Task: estimate the SCAN result for orthorhombic InAlBSb3 (space group Pmn21) (remark: doubtful: it includes the strain energy of another functional's geometry).
Answer: formation energy from the elements 0.1 eV per atom

Task: estimate the rVV10 result for rhombohedral SnZnSe2 (space group R3m).
Answer: formation energy from the elements -0.4 eV per atom

Task: estimate the optB86b-vdW result for rhombohedral Al4PAsSb2 (space group R3m).
Answer: cell volume per atom 26 Å³ per atom

Q: What does AM05 give for tetragonal LiInS2 (space group I4/mcm)?
A: The directionally averaged hole effective mass (harmonic mean) is 0.703 m0.

Task: estimate the rev-vdW-DF2 result for hexagonal LaCuSb (space group P-6m2).
Answer: average DOS within approximately ±0.2 eV of the Fermi level 0.835 states/eV per atom and average Fermi velocity 2.962 10⁵ m/s

Task: estimate the WC result for monoclinic CdHgSeS (space group Cc) (remark: doubtful: it includes the strain energy of another functional's geometry).
Answer: excess enthalpy over a mechanical mixture of I-42d CdHgSe2 and I-42d CdHgS2 2.605 meV per atom

Task: estimate the LDA result for cubic TiTaNb2 (space group F-43m) (cell parameters taken from TiTaW2).
Answer: average DOS within approximately ±0.2 eV of the Fermi level 1.598 states/eV per atom and average Fermi velocity 4.584 10⁵ m/s

Task: estimate the LDA result for tetragonal BaZnAl3 (space group I-4m2).
Answer: cell volume per atom 22 Å³ per atom

Q: What does AFQMC give for SbNO (space group Cc)?
A: The atomisation energy per atom is 3.460 eV per atom.

Task: estimate the r2SCAN result for cubic La3ScS (space group Pm-3m).
Answer: unit-cell edge length a 5.580 Å, crystal density 4.719 g/cm³ and mean nearest-neighbour (NN) spacing 3.021 Å

Q: What does r2SCAN give for hexagonal LaPdSi (space group P-6m2)?
A: The lowest ω_opt(Γ) (< 0 if imaginary) is 94.37 cm^-1.

Q: What does HSE06 give for HgZn4SeTe4 (space group Cm) (-0.75% biaxial strain in the (001) plane) (remark: without LO-TO splitting)?
A: The highest optical phonon frequency at Γ is 206 cm^-1.

Task: estimate the r²SCAN+SOC result for monoclinic Cu5In (space group C2/m) (biaxially strained by +1.5% in the (001) plane).
Answer: average DOS within approximately ±0.2 eV of the Fermi level 0.304 states/eV per atom

Task: estimate the HSE03 result for tetragonal NbRh3In2 (space group P4/mmm).
Answer: lowest ω_opt(Γ) (< 0 if imaginary) 80.07 cm^-1

Q: What does r2SCAN give for LaZnIn2 (space group C2/m)?
A: The cell volume per atom is 25 Å³ per atom.

Q: What does r2SCAN give for rhombohedral ScKSe2 (space group R3m)?
A: The formation energy from the elements is -1.8 eV per atom.

Task: estimate the PBEsol result for HfZrBi2S2 (space group Imm2).
Answer: formation energy from the elements -0.8 eV per atom

Q: What does HSE06 give for TaVMoRu (space group P4mm) (+1% biaxial strain in the (100) plane)?
A: The cell volume per atom is 15 Å³ per atom.

Task: estimate the HSE06 result for B2 PdCu (P = 12 GPa).
Answer: average DOS within approximately ±0.2 eV of the Fermi level 0.224 states/eV per atom and average Fermi velocity 8.654 10⁵ m/s

Q: What does LDA give for monoclinic TeO2 (space group C2) (remark: doubtful: it includes the strain energy of another functional's geometry)?
A: The formation energy from the elements is -1.3 eV per atom.
Measurements on TeO2 (P43212) find a formation enthalpy of -322.7 kJ/mol (298.15 K).

Q: What does HSE03 give for hexagonal Li3Ru (space group P63/mmc) (cell parameters taken from Mg3Ru)?
A: The average DOS within approximately ±0.2 eV of the Fermi level is 0.619 states/eV per atom, the spin polarization P close to the Fermi level is -59.84 % and the maximum atom-resolved spin moment is 2.000 μ_B.

Q: What does r²SCAN+D3(BJ) give for monoclinic HgSbP (space group Cm) (ε_[010] = +0.8%, uniaxial)?
A: The average DOS within approximately ±0.2 eV of the Fermi level is 0.094 states/eV per atom, the energy relative to the unstrained structure is 0.339 meV per atom and the axial stress under uniaxial loading (tensile positive) is 0.415 GPa.

Q: What does r2SCAN give for trigonal AgSnGaF6 (space group P312) (P = 5 GPa)?
A: The lowest ω_opt(Γ) (< 0 if imaginary) is -94.95 cm^-1, the mean clamped-ion dielectric constant is 3.062, the static refractive index n(0) averaged over directions is 1.750 and the signed birefringence (n_ε − n_ω) is -0.018.

Q: What does sX-LDA give for cubic Si3N4 (biaxially strained by +3% in the (111) plane)?
A: The calculated lowest direct band-gap energy E_dir is 3.746 eV, the energy relative to the unstrained structure is 38.92 meV per atom and the average of the two in-plane principal stresses (tension taken as positive) is 25.14 GPa.
As measured, unstrained Si3N4 (cubic spinel, Fd-3m) has a band gap of 4.8 eV (powder, soft X-ray absorption and emission spectroscopy).